{"formula": "BaMg2P2", "sg": "P-3m1, trigonal", "xc": "DFT-LDA", "energy per atom referenced to the I4/mmm structure [meV atom⁻¹]": -28.71}
{"formula": "La3CuO6", "sg": "P2/m", "xc": "AM05", "remark": "doubtful", "CBM effective mass [m₀]": 2.62}
{"formula": "Cd2Sn2P3Sb", "sg": "C2", "xc": "TASK", "calculated VBM–CBM gap [eV]": 0.92}
{"formula": "NiAs-type NbS", "case": "+2% uniaxial strain along [1-100]", "xc": "HISS", "average volume per atom [Å^3/atom]": 15.3, "observed": "unstrained NbS (P63/mmc): volume 15.42 Å³/atom (diffraction)"}
{"formula": "CuPd5As", "sg": "P4/mmm, tetragonal", "xc": "DFT (PBEsol)", "bulk resistivity at room temperature [micro-ohm cm]": 9.0}
{"formula": "LaYTl2S4", "sg": "P2/m, monoclinic", "xc": "HSE06 hybrid DFT", "calculated lowest direct band-gap energy E_dir [eV]": 2.602}
{"formula": "CdInAlTe4", "sg": "I-4, tetragonal", "xc": "r2SCAN meta-GGA", "direction-averaged hole mass m_h (harmonic mean) [m₀]": 0.307}
{"formula": "CaCN2", "sg": "R-3m, rhombohedral", "xc": "HSE06 hybrid DFT", "calculated VBM–CBM gap [eV]": 4.83}
{"formula": "BeMg4SSe4", "sg": "R3m, rhombohedral", "xc": "r2SCAN meta-GGA", "average volume per atom [Å^3/atom]": 23.7}
{"formula": "Pb2ScNbO6", "sg": "P4/mmm", "xc": "HSE06 hybrid DFT", "calculated VBM–CBM gap [eV]": 2.46, "observed": "Pb2ScNbO6 (alloy, Pm-3m): band gap 3.2 eV (optical absorption edge)"}
{"formula": "LaTi2Zn", "sg": "P4/mmm, tetragonal", "case": "on the lattice of LaSc2Zn", "xc": "DFT (PBEsol)", "remark": "doubtful", "density of states N(E) averaged over approximately E_F ± 0.2 eV [states/eV per atom]": 1.372}
{"formula": "Hf3Sn", "sg": "Pm-3n, cubic", "xc": "PET-OMat-S (machine-learned potential)", "longitudinal wave velocity of the polycrystalline aggregate [km/s]": 3.463, "speed of sound (shear waves, polycrystal) [km/s]": 1.630, "elastic Debye temperature θ_D [K]": 195.4}
{"formula": "PtMnTe4", "sg": "P2/m, monoclinic", "xc": "r²SCAN+rVV10", "remark": "not the ground state", "lowest zone-center optical phonon frequency (negative if imaginary) [cm^-1]": 69.35}
{"formula": "Sc3AlGeO8", "sg": "Cm, monoclinic", "xc": "DFT (PBEsol)", "speed of sound (shear waves, polycrystal) [km/s]": 3.683, "elastic Debye temperature θ_D [K]": 548.2}
{"formula": "Ca2Mg4SSe5", "sg": "P-1, triclinic", "xc": "DFT-LDA", "remark": "doubtful", "CBM effective mass [m₀]": 0.36}
{"formula": "SnS2", "sg": "P42/nmc", "xc": "HSE06+D3(BJ)", "calculated VBM–CBM gap [eV]": 2.13, "observed": "SnS2 (P-3m1): band gap 2.22 eV (single crystal, n-type, grown by chlorine vapor transport)"}
{"formula": "ZrV2S2Se4", "sg": "C2", "xc": "r²SCAN+rVV10", "remark": "without LO-TO splitting", "top zone-centre optical mode [cm^-1]": 339}
{"formula": "SrPbCl4", "sg": "P4/mmm, tetragonal", "xc": "r2SCAN meta-GGA", "direction-averaged hole mass m_h (harmonic mean) [m₀]": 1.353}
{"formula": "Hg6S2Te3Se", "sg": "Cm", "xc": "DFT (PBEsol)", "lowest zone-center optical phonon frequency (negative if imaginary) [cm^-1]": 11.06}
{"formula": "Heusler MnFe2Ga", "xc": "PET-OMat-S (machine-learned potential)", "remark": "not the ground state", "formation energy per atom [eV per atom]": -0.08}
{"formula": "ZrNb2ReS8", "sg": "P3m1", "case": "+1.6% biaxial strain in the (0001) plane", "xc": "vdW-DF", "remark": "doubtful: a missing or small moment may come from starting with too little spin, or none", "magnetic moment [Bohr magnetons per atom]": 0.00}
{"formula": "RuPtGaAl", "sg": "F-43m, cubic", "xc": "r2SCAN meta-GGA", "remark": "without LO-TO splitting", "top zone-centre optical mode [cm^-1]": 296}
{"formula": "KRhTe2", "sg": "C2/m, monoclinic", "xc": "RS-DDH", "calculated VBM–CBM gap [eV]": 0.83}
{"formula": "TaW3", "sg": "Immm, orthorhombic", "case": "-1% biaxial strain in the (001) plane", "xc": "PET-OMAD-S (machine-learned potential)", "lowest zone-center optical phonon frequency (negative if imaginary) [cm^-1]": 134.0}
{"formula": "K2ScSbTe3S", "sg": "Pm, monoclinic", "case": "-2.4% uniaxial strain along [001]", "xc": "DFT (PBEsol)", "total (electronic + ionic) dielectric constant": 21.6}
{"formula": "ScAs3Te6", "sg": "R3m, rhombohedral", "xc": "DFT-LDA", "CBM effective mass [m₀]": 0.11}
{"formula": "Hf3ZrCN3", "sg": "Pm-3m, cubic", "case": "-0.8% biaxial strain in the (110) plane", "xc": "DFT (PBEsol)", "calculated VBM–CBM gap [eV]": 0.00}
{"formula": "HfAg5", "sg": "P4/mmm", "case": "+1% biaxial strain in the (001) plane", "xc": "DFT (PBEsol)", "lowest zone-center optical phonon frequency (negative if imaginary) [cm^-1]": 59.69}
{"formula": "TiP2O6F2", "sg": "P-3m1, trigonal", "xc": "optB88-vdW", "remark": "doubtful: it relaxed to a cell whose proportions differ from the given one's by over 8%; without LO-TO splitting", "top zone-centre optical mode [cm^-1]": 1115}
{"formula": "Fe5Co", "sg": "Cmmm, orthorhombic", "xc": "DFT (PBEsol)", "magnetic moment [Bohr magnetons per atom]": 2.27}
{"formula": "Sr2CuPdCl8", "sg": "Fmmm, orthorhombic", "xc": "DFT (PBEsol)", "remark": "not the ground state", "formation energy per atom [eV per atom]": -1.52}
{"formula": "KAs4O6I", "sg": "P6/mmm, hexagonal", "xc": "DFT (PBEsol)", "lowest zone-center optical phonon frequency (negative if imaginary) [cm^-1]": 40.11}